First-principles data

Compound  Space group  System  Functional  Remark  max. atomic spin moment ms [μB]  experimental value
GeCrTe3  R-3  -  PBE+rVV10L+U  -  3.601  ordered moment = 3 μB (layered van der Waals crystal, ferromagnetic, single crystal, for Cr, 10 K, magnetization)
NiBr2  -  two-dimensional (2D) nanosheet  r2SCAN meta-GGA  -  1.543  -
CdCr2Se4 spinel  -  -  r2SCAN meta-GGA  -  3.167  -
CoCO3  R-3c  neutral Co vacancy, 30-atom cell  DFT (PBEsol)  not the ground state  2.657  -
Al6N5P  Cm  neutral Al vacancy (site 1 of 6), 36-atom cell  r2SCAN meta-GGA  doubtful  0.487  -
Li2MgMn3O8  R-3m  -  DFT (PBEsol)  -  2.766  Li2MgMn3O8 (cation-ordered cubic spinel, P4332): ordered moment = 3 μB (powder, for Mn, 1.8 K, SQUID magnetisation isotherm up to 7 T)
Cr2GaC MAX phase  P63/mmc  (10-10) surface, 12.3 Å film  DFT (PBEsol)  doubtful: differences from other cells or methods may come from unequal k-meshes, smearings or other settings  1.877  -
Ca2AsCl  P3m1  silver replacing calcium (Ag_Ca) (6-fold site), biaxially strained by +1.5% in the ordered crystal's own (0001) plane, 1 out of 18  DFT (PBEsol)  -  0.075  -
LiTbPb  F-43m  -  DFT (PBEsol)  -  5.687  -
NaMnF4  P21/c  (001) surface, 5.6 Å film  PBEsol+U  -  3.779  -
TiAl3O6  R3  -  DFT (PBE)  -  0.782  -
LiNiVO4  Cmcm  -  vdW-DF-C09  -  1.532  -